FeO(OH) (R3m) | r2SCAN | formation energy -1.38 eV/atom; vs observed: FeO(OH) (Pnma): formation enthalpy = -560.8 kJ/mol (powder, 298.15 K, acid-solution calorimetry)
CsLiTl2F6 (F-43m) | r2SCAN | formation energy -2.45 eV/atom